Simulation summary

BLYP gives a 2D form of ordered W0.5Mo0.5Te2 an ionization potential of 4.5 eV.
GFN1-xTB (tight binding) gives InGa5As6 in P3m1 (remark: without LO-TO splitting) a top zone-centre optical mode of 255 cm⁻¹.
DFT-HSE06 gives ordered LiZn0.25Cd0.75As in #215 a calculated smallest direct gap of 0.775 eV.
PBE+D3(BJ) gives TaW3S8 in #25 (remark: doubtful) a density of electronic states g(E) within roughly 0.4 eV on either side of the Fermi level of 0.220 states/eV per atom.
GFN1-xTB (tight binding) gives ordered Sn0.25Si0.25Ge0.5 in #156 (P3m1 ordered phase, 100% dissimilar pairs) an energy relative to the P31m ordering of -34.74 meV/atom.
DFT-PBE gives AlTaO4 in Cmmm (at 9 GPa) a calculated smallest direct gap of 1.950 eV.
DFT-PBEsol predicts that Cs2CuF6 in #225 ((001) plane strained biaxially by -3%) (remark: doubtful: the gap is so narrow that the bands may be crossed or inverted) has a calculated VBM–CBM gap of 0.0 eV.
DFT-PBE predicts that thallium lead triiodide in #221 (lattice fixed to that of CsPbI3) has an average nearest-neighbor distance of 3.469 Å and an average distance from the Tl site to its 12 nearest neighbors of 4.531 Å.
DFT-PBE predicts that BaAu4Bi2 in #166 (+2% biaxial (0001) strain at constant perpendicular cell length) has a calculated VBM–CBM gap of 0.0 eV.
DFT-PBEsol gives Ti3Se4 in #12 a magnetization M of 0.0 Bohr magnetons per atom.
PET-OMAD-S (machine-learned potential) gives Mg3N2O8 in #14 (-2% [001] uniaxial strain) a volume of 10 Å3/atom.
PET-OMAD-S (machine-learned potential) gives a 2D form of Nb5S8 (both in-plane lattice constants changed by +3.2%) an elastic strain energy of 22.63 meV/atom and an average in-plane stress (tensile positive) of 7.475 N/m.
PET-OMAD-S+D3(BJ) (machine-learned potential) predicts that LiSe in P63/mmc has a volume of 17 Å3/atom.
PET-OMat-S (machine-learned potential) gives a 2D form of germanium(II) selenide (both in-plane lattice constants changed by +3%) an elastic strain energy of 10.50 meV/atom and an average in-plane stress (tensile positive) of 1.188 N/m.
HSE06@PBE predicts that SrGa2As2 in #14 ((001) plane strained biaxially by -3%) (remark: doubtful: the k-points may have missed a band edge, or a crossing of bands) has a calculated smallest direct gap of 1.865 eV.
PET-MAD-S 1.6 (machine-learned potential) gives ordered AlP0.25Sb0.5As0.25 in #25 a volume of 25 Å3/atom.
SevenNet-l3i5 (machine-learned potential) gives ordered AgTa0.5Nb0.5O3 in #148 a bulk elastic modulus of 167 GPa.
DFT (LDA) gives PbSrRu2O6 in #99 (lattice fixed to that of PbSrSn2O6) a density of electronic states g(E) within roughly 0.2 eV on either side of the Fermi level of 0.743 states/eV per atom, a spin polarization ratio near the Fermi energy of 3.44 % and a highest spin moment of any atom of 1.104 Bohr magnetons.
MACE-MPA-0 (machine-learned potential) gives β-tin elemental silicon (+4.5% [110] uniaxial strain) (remark: without LO-TO splitting) a top zone-centre optical mode of 235 cm⁻¹. As measured, unstrained Si (Fd-3m) has a highest zone-centre phonon of 520.9 cm⁻¹ (Raman).
HSE06@PBE gives CaPbZr2O6 in #25 a calculated VBM–CBM gap of 4.7 eV.
DFT-PBEsol predicts that PrPt4In in F-43m (+0.5% biaxial strain in the (001) plane) has a magnetization M of 0.3 Bohr magnetons per atom.
PET-OMat-S (machine-learned potential) predicts that a 2D form of copper monoiodide has a lowest zone-center optical phonon frequency (negative if imaginary) of 23.48 cm⁻¹.
DFT (LDA) predicts that MnNiSbI in #156 (lattice fixed to that of FeNiSbI) has a magnetization M of 0.8 Bohr magnetons per atom.
DFT-PBE gives Fe3SbO7 in R3m a volume of 13 Å3/atom.
DFT-r2SCAN predicts that Ge3Si5 in Pm (remark: doubtful: it includes the strain energy of another functional's geometry) has a formation energy of 0.0 eV/atom.
revPBE gives Mo6AlPt in #200 a density of electronic states g(E) within roughly 0.2 eV on either side of the Fermi level of 0.636 states/eV per atom.
DFT-PBEsol predicts that Dy2Hf2O7 in #227 has a calculated VBM–CBM gap of 0.0 eV.
PET-MAD-S 1.6 (machine-learned potential) predicts that cuprite red copper oxide ((110) plane strained biaxially by +1.6%) has a volume of 13 Å3/atom. As measured, unstrained Cu2O (Pn-3m) has a volume of 12.96 Å³/atom (diffraction).
DFT-PBE predicts that Ba2TiRuO6 in #123 ((001) plane strained biaxially by -1.5%) has a volume of 13 Å3/atom.
PET-MAD-S 1.6 (machine-learned potential) gives TaNbC2 in Cm (remark: without LO-TO splitting) a top zone-centre optical mode of 612 cm⁻¹.
PBE+U predicts that TmGd2Ru in #62 has a formation energy of -0.3 eV/atom.
r²SCAN+rVV10 predicts that PtCrO2 in #166 (lattice fixed to that of PtCoO2) (remark: doubtful) has a density of electronic states g(E) within roughly 0.2 eV on either side of the Fermi level of 0.114 states/eV per atom.